DFT results

## Bi2 Ce1 Li3 (P-3m1)
PET-OMat-S (machine-learned potential) results
V/N: 24.2 Å³ per atom
experiment: volume 23.63 Å³/atom (200 K, diffraction)

## Mo6 Ti1 V1 (P4/mmm)
DFT (PBEsol) results
V/N: 15.0 Å³ per atom

## Mg1 Se1 Te2 Zn2 (P3m1), +3.6% [0001] uniaxial strain
PET-OMAD-S (machine-learned potential) results
V/N: 28.1 Å³ per atom

## Nb11 Os1 (Immm)
HISS results
V/N: 17.4 Å³ per atom

## Co1 Rh1 Ta1 Zn1 (I-4m2), P = 10 GPa
DFT (PBEsol) results
V/N: 12.9 Å³ per atom

## Ac1 Cu1 O1 Te1 (P4/nmm), -1% equibiaxial strain in (001)
TM results
V/N: 20.8 Å³ per atom

## Ir1 K1 Te2 (P-3m1)
r2SCAN meta-GGA results
V/N: 28.2 Å³ per atom

## Ag2 Ca1 Sn1 Te4 (I-42m)
r2SCAN meta-GGA results
V/N: 36.0 Å³ per atom